First-principles data

HfTi3N2 (Amm2) by r²SCAN+rVV10 => ΔHf -1.46 eV/atom
K2In2Te3 (Fmm2, #42) by r²SCAN+rVV10 => ΔHf -0.71 eV/atom
GaSbSiSe2 (P6_3mc, #186) by r²SCAN+rVV10 => ΔHf -0.33 eV/atom
BaPbS2 (P2_1/c, #14) by r²SCAN+rVV10 => shear modulus 15 GPa, E 40 GPa
Sc3Zr6Ga2Ge6Te (P-4m2) by r²SCAN+rVV10 => shear modulus 63 GPa, E 156 GPa
Nb2ReRuAu2 (Pmma, #51) by GGA-PBEsol => calculated Eg 0.00 eV
Ga4Cr5Se12 (P2/m, #10) by r²SCAN+rVV10 (remark: the magnetic order is undecided) => max. atomic moment 3.54 Bohr magnetons, saturation magnetization 0.45 T, absolute DOS spin polarization at EF 76 %, FM stabilisation energy against the most favourable competing order -1 meV per magnetic atom
pyrochlore Ho2Ti2O7 by r²SCAN+U => bulk elastic modulus 209 GPa [experiment: bulk modulus = 213 GPa (high-pressure X-ray diffraction)]